DFT results

| Crystal | Symmetry | Case | Theory | Remark | Result | observed |
|---|---|---|---|---|---|---|
| MoSSe | P-6m2 | +2.4% biaxial strain in the (0001) plane | PBE+D3(BJ) | doubtful: the gap is so narrow that the bands may be inverted | effective mass of electrons 0.59 m_0 | - |
| CaCu5-type Cu5Y | P6/mmm, No. 191 | biaxially strained by -1% in the (0001) plane | revTPSS | doubtful: the average over energy may be far from the value at the Fermi level itself, and can even change the other way | mean density of states in a window of roughly ±0.2 eV centred on E_F 0.544 states/eV per atom | - |
| AlLaO3 | I4/mcm, No. 140 | biaxially strained by +1% in the (001) plane | PBE | - | ε_s 32.3 | unstrained AlLaO3 (phase not stated): static permittivity = 23 (ceramic, at microwave frequency) |
| InN3Sc2 | P-3m1, No. 164 | biaxially strained by -1.2% in the (0001) plane | PBE | - | total energy per atom referenced to zero strain 5.201 meV/atom; average in-plane stress (tensile positive) -5.522 GPa | - |
| O4SiSn | P21/c, No. 14 | +2% strain along [100], no Poisson relaxation | PBEsol | - | orientationally averaged effective hole mass (harmonic average) 1.429 m_0; total energy per atom referenced to zero strain 3.990 meV/atom; stress along the uniaxial loading direction (positive for tension) 6.955 GPa | - |
| Mo2SeS3 | - | sheet, -1.6% uniaxial strain along a shortest lattice vector | GFN1-xTB (tight binding) | - | calculated E_gap 1.37 eV | - |
| F2INa | R-3m, No. 166 | - | PBEsol | - | ΔE_f -1.73 eV per atom | - |
| PS2ScTe2 | C2, No. 5 | - | PBE+D3(BJ) | - | atomic volume 26.7 Å³ per atom | - |
| ClLaTe | P4/nmm, No. 129 | - | r2SCAN | - | cell length a 4.558 Å; unit-cell parameter c 8.310 Å; mass per unit volume 5.810 g/cm3; average nearest-neighbor distance ⟨d_NN⟩ 3.124 Å; shortest Cl–neighbor distance in the first coordination shell 3.034 Å; maximum first-shell bond length around chlorine 3.223 Å | a = 4.517, c = 8.274 Å (X-ray diffraction) |
| Ge2STe | R3m, No. 160 | under biaxial strain of +1.5% in the (10-10) plane, other dimensions fixed | MACE-MPA-0 (machine-learned potential) | - | total energy per atom referenced to zero strain 2.421 meV/atom; average in-plane stress (tensile positive) 1.003 GPa | - |
| C54 Si2Ti | Fddd, No. 70 | - | PBEsol | - | mean density of states in a window of roughly ±0.2 eV centred on E_F 0.366 states/eV per atom | - |
| BaSrReSnO6 | P3m1 | - | MACE-MPA-0 (machine-learned potential) | - | minimum optical phonon frequency ω_min at the Γ point (imaginary modes negative) -128.7 cm-1 | - |
| MnP-type AsFe | Pnma, No. 62 | - | SCAN | - | net magnetization 0.00 μB per atom | - |
| As2Pt2Sr | P4/nmm, No. 129 | - | PET-OMat-S (machine-learned potential) | - | atomic volume 20.5 Å³ per atom | - |
| defect chalcopyrite Al2CdS4 | - | biaxially strained by +1.2% in the (110) plane | PBEsol | - | total energy per atom referenced to zero strain 1.460 meV/atom; average in-plane stress (tensile positive) 0.983 GPa | - |
| WMoS3Se | P3m1 | -1.6% biaxial strain in the (0001) plane | GFN1-xTB (tight binding) | doubtful: it relaxed to a cell whose proportions differ from the given one's by over 8% | total energy per atom referenced to zero strain 5.994 meV/atom; average in-plane stress (tensile positive) -3.467 GPa | - |
| TaWSe4 | C2/m | +3% uniaxial strain along [001], other dimensions held | PBE+D3(BJ) | - | total energy per atom referenced to zero strain 8.967 meV/atom; stress along the uniaxial loading direction (positive for tension) 4.836 GPa | - |
| CdSeSnTe | P4/mmm, No. 123 | - | PET-MAD-S 1.6 (machine-learned potential) | - | minimum optical phonon frequency ω_min at the Γ point (imaginary modes negative) -67.06 cm-1 | - |
| Al2CaO6Zr | R32, No. 155 | at 3 GPa | PBEsol | - | orientationally averaged effective hole mass (harmonic average) 0.962 m_0 | - |
| TlGaS2 | P3m1 | - | PBE+D3(BJ) | doubtful: the gap is so narrow that the bands may be inverted | orientationally averaged effective hole mass (harmonic average) 0.114 m_0 | - |
| LuMg6Sc | P-6m2, No. 187 | - | PBE | - | mean density of states in a window of roughly ±0.2 eV centred on E_F 0.866 states/eV per atom | - |
| As2F2OSr2Ti2 | I4/mmm, No. 139 | - | SevenNet-0 (machine-learned potential) | - | atomic volume 18.3 Å³ per atom | - |
| NaAu2 | Fd-3m | - | PBE | - | mean density of states in a window of roughly ±0.2 eV centred on E_F 0.243 states/eV per atom | - |
| Ga2SeTe | R3m, No. 160 | - | SCAN | - | calculated lowest direct bandgap 0.599 eV | GaTe0.5Se0.5 (alloy, monoclinic, C2/m): band gap = 1.8 eV (nanostructure, photoluminescence) |